DFT results

vdW-DF run on Au3In [P-3m1] finished: mean Fermi velocity = 9.977 10⁵ m/s
revTPSS run on L11 CuNi finished: mean Fermi velocity = 3.350 10⁵ m/s
GGA-PBEsol run on NiPdPtRu [Pmmm], under +3% shear between [001] and [010] (remark: doubtful) finished: mean Fermi velocity = 2.977 10⁵ m/s
WC run on InAg3 [Fm-3m] (remark: doubtful) finished: mean Fermi velocity = 13.53 10⁵ m/s
WC run on α-Co [P63/mmc] finished: mean Fermi velocity = 3.825 10⁵ m/s, largest spin moment on one atom = 1.599 μB [experimental value: ordered moment 1.71 μB (powder, for Co)]
r²SCAN run on ZrN [P63/mmc] (remark: doubtful) finished: mean Fermi velocity = 6.228 10⁵ m/s
GGA-PBEsol run on MnRh [Pm-3m] (remark: doubtful) finished: mean Fermi velocity = 3.877 10⁵ m/s
GGA-PBE run on MgP2Ru [R3m] finished: mean Fermi velocity = 3.335 10⁵ m/s